Computed values

zirconium monosulfide (P4/nmm), +1.6% biaxial strain in the (110) plane, other dimensions held by r²SCAN -> average distance from each atom to its closest neighbor 2.624 Å, shortest bond length from Zr to its first coordination sphere 2.624 Å, largest Zr–ligand distance in the first coordination shell 2.941 Å
CuCd2InSe4 (Cm), +2% biaxial strain in the (010) plane, other dimensions held by r²SCAN -> average distance from each atom to its closest neighbor 2.564 Å, shortest bond length from Cd to its first coordination sphere 2.625 Å, largest Cd–ligand distance in the first coordination shell 2.745 Å
BaNiBr6 (R-3m) by PET-MAD-S 1.6 (machine-learned potential) -> G_Hill 10.07 GPa, modulus of elasticity (Hill average) 26.27 GPa, C11 26.30 GPa, C12 16.33 GPa, C13 17.47 GPa, C33 59.40 GPa
C15 NbCo2 (Fd-3m), +2% biaxial strain in the (001) plane by MACE-MPA-0 (machine-learned potential) -> elastic strain energy 8.201 meV atom⁻¹, half-trace of the in-plane stress tensor (compression negative) 5.073 GPa
SiP (C2/m), +1.5% uniaxial strain along [010] by rVV10 (remark: without LO-TO splitting) -> highest Γ-point phonon frequency 522 1/cm [experiment: unstrained SiP (Cmc21): highest zone-centre phonon 554 cm⁻¹ (polarised Raman)]
Cs2GeF2Cl4 (I4/mmm), at 1 GPa by PBEsol -> εs 6
Nb11Os (Immm) by MACE-MPA-0 (machine-learned potential) -> min. optical phonon freq. at Γ (imag. as negative) 109.5 1/cm
BaNaMg2In2 (P-3m1) by PBEsol -> average volume per atom 30 A^3/atom